First-principles data

Compound, Space group, Functional, Average volume per atom [Å³/atom], experiment
magnesium selenite (MgSeO3), Pnma, r2SCAN, 11.4, -
AgTaWO6, R3, HSE06, 12.9, -
Sr4TiN4, P-1, HSE06, 18.3, -
AgAl8, I4/mmm, r2SCAN, 16.1, -
Li6Ni9FeO20, P-1, r2SCAN+U, 9.4, -
ScTi2Pb, Cmcm, r2SCAN, 21.0, -
Ni2Zn2Ge, P-3m1, PBEsol, 13.3, -
Na2HfTe3, C2/m, r2SCAN, 29.9, -
Rb2CrO3, P21/m, r2SCAN+U, 19.2, -
dichlorodifluoromethane (CCl2F2), Fdd2, HSE06+D3, 20.6, -
chalcopyrite NaPN2, I-42d, HSE06, 10.7, volume = 10.78 Å³/atom (diffraction)
PbLu2Se4, Pnma, HSE06, 27.0, -
Zr2GeTe, P63/mmc, r2SCAN, 22.7, -
tetragonal lanthanum vanadate, I41/amd, r2SCAN, 15.2, LaVO4 (P21/c): volume = 13.91 Å³/atom (diffraction)
Y2ZnO4, Fd-3m, r2SCANh, 14.1, -
Y3Te2Se2, C2/m, r2SCAN+rVV10, 29.2, -
Gd2Os, I4/mmm, r2SCAN+rVV10, 25.6, -
LuZn3P3, P63/mmc, r2SCAN, 18.9, -
K2SrP4O12, I-4, PBE0, 15.3, "volume = 14.74 Å³/atom (296 K, diffraction)"
LiFeP, P4/nmm, r2SCAN, 14.0, -
NaMnSb, P4/nmm, r2SCAN, 24.6, -
MgCdSn2As4, I-4, r2SCAN+rVV10, 27.6, -
KTiIO6, P312, HSE06, 15.3, -
Ti3Co2Ga3, P-62m, r2SCAN, 14.2, -